First-principles data

Crystal & Symmetry & Case & Functional & Remark & Result & experiment \\
\hline
ZnGeN2 & I-42d & - & BEEF-vdW & - & direction-averaged hole mass mh (harmonic mean) 0.388 mₑ & - \\
Ta2GaC MAX phase & P63/mmc & +1.2% uniaxial strain along [1-100] & PBEsol & - & electronic density of states near the Fermi level (within about 0.2 eV) 0.388 states/eV per atom; E(ε) − E(0) 1.582 meV/atom; uniaxial stress (tension positive) 3.080 GPa & - \\
triclinic KGe2H3O5 & P1, no. 1 & - & PBEsol & - & θD from the mean sound velocity 298.3 K & - \\
trigonal BaPtWO6 & P312, no. 149 & - & HISS & - & calculated energy band gap 4.07 eV & - \\
orthorhombic CuSbTe2 & Pnma, no. 62 & - & r²SCAN & - & direction-averaged hole mass mh (harmonic mean) 0.743 mₑ & - \\
hexagonal Ca2InCuP2 & P-6m2, no. 187 & - & PBEsol & - & formation energy from the elements -0.53 eV per atom & - \\
orthorhombic RuRh & Pmmn, no. 59 & - & SOGGA & - & electronic density of states near the Fermi level (within about 0.2 eV) 1.001 states/eV per atom; ⟨vF⟩ 5.020 10⁵ m/s & - \\
orthorhombic SiTe2 & Ibam, no. 72 & - & RPA@r2SCAN & - & formation energy from the elements -0.07 eV per atom & - \\
orthorhombic Ca4MgS5 & Immm, no. 71 & - & PBEsol+D3 & doubtful: it includes the strain energy of another functional's geometry & formation energy from the elements -2.13 eV per atom & - \\
rhombohedral Mo2O3 & R-3c, no. 167 & - & HSE12s & - & calculated energy band gap 0.00 eV & - \\
In4NSbPAs & Cm & +1.5% uniaxial strain along [010] & HISS+SOC & - & volume 24.9 Å^3/atom & - \\
In3AlAsSb3 & Pm & - & LDA & - & volume 30.8 Å^3/atom & - \\
rhombohedral Li8SF6 & R-3, no. 148 & - & PBEsol & - & volume 10.5 Å^3/atom & - \\
zinc-blende CdS & F-43m & -1% uniaxial strain along [001] & PBEsol & without LO-TO splitting & top zone-centre optical mode 234 cm⁻¹ & CdS (F-43m): highest zone-centre phonon = 246 cm⁻¹ (film, 4.1 nm, 100 K, in situ resonant Raman) \\
monoclinic Mg2Cd2Zn2SO5 & C2, no. 5 & - & r2SCAN+D4 & - & me* 0.22 mₑ & - \\
orthorhombic TiFe2Co2Au & Imm2, no. 44 & +2% biaxial strain in the (001) plane & MVS & doubtful & electronic density of states near the Fermi level (within about 0.2 eV) 0.643 states/eV per atom; spin polarization near EF -30.86 %; max. atomic spin moment ms 2.833 Bohr magnetons & - \\
tetragonal HfZr2SiO8 & I-42m, no. 121 & at 15 GPa & r²SCAN & without LO-TO splitting & top zone-centre optical mode 899 cm⁻¹ & - \\
GaAl2BAs4 & R3m & - & PET-OMat-S (machine-learned potential) & - & bulk modulus B0 71 GPa & - \\
triclinic MgCdZnS3 & P1, no. 1 & on the lattice of MgCdZnSe3 & TASK & - & calculated energy band gap 3.38 eV & - \\
trigonal Sn3Ge4C & P3m1, no. 156 & - & r2SCAN+D3(BJ) & - & volume 23.7 Å^3/atom & - \\
orthorhombic Ca2Al2In & Immm, no. 71 & - & PBEsol & - & volume 25.3 Å^3/atom & - \\
rhombohedral BeHgMg2Se4 & R3m, no. 160 & - & r²SCAN & - & volume 24.7 Å^3/atom & - \\
PdNi3Si4 & Amm2 & -2% biaxial strain in the (100) plane & HSE12s & - & electronic density of states near the Fermi level (within about 0.2 eV) 0.202 states/eV per atom & - \\
hexagonal FrScTe2 & P6_3/mmc, no. 194 & - & SCAN & - & volume 36.9 Å^3/atom & - \\